Computed values

NpCuS2 (P2_1/c, #14) / PBEsol / V/N 17.5 Å^3/atom
C2H3P (Cmc2_1, #36), P = 4.5 GPa / PBEsol+D3(BJ) / V/N 9.0 Å^3/atom
NaCuIn2Se4 (Aem2) / vdW-DF-C09 / V/N 27.8 Å^3/atom
LiCo2IO6 (R3, #146), -0.75% (10-10) biaxial strain / PBEsol / V/N 9.6 Å^3/atom
AuCoS2 (R-3m, #166) / r²SCAN / V/N 16.8 Å^3/atom
Cr5Fe (Cmmm, #65) / PBEsol / V/N 11.1 Å^3/atom
Pb4SSe2Te (P4mm, #99) / PBEsol / V/N 29.3 Å^3/atom
UMn2Ge2 (I4/mmm, #139), +3.6% (001) biaxial strain / PBEsol / V/N 16.3 Å^3/atom [observed: unstrained UMn2Ge2 (I4/mmm): volume 17.12 Å³/atom (diffraction)]
CuMoF6 (R-3, #148) / CHGNet 0.3.0 (machine-learned potential) / V/N 13.8 Å^3/atom
Ta3VMoC5 (Cm, #8) / PBEsol / V/N 10.4 Å^3/atom
Mo3Rh2Ni (P-6m2) / r²SCAN / V/N 14.1 Å^3/atom
SnS (Pm-3m, #221) / PBEsol / V/N 21.0 Å^3/atom [observed: SnS (Pnma): volume 24.19 Å³/atom (diffraction)]
Ag2HgSiSTe3 (Cm, #8) / SevenNet-0 (machine-learned potential) / V/N 30.3 Å^3/atom
Mg2Ge2P3As (C2), P1 order with 67% unlike pairs / PET-MAD-S 1.6 (machine-learned potential) / V/N 22.8 Å^3/atom
MgS2 (R-3m, #166) / PBEsol / V/N 20.2 Å^3/atom
ScNiLiAl (F-43m, #216) / BEEF-vdW / V/N 14.8 Å^3/atom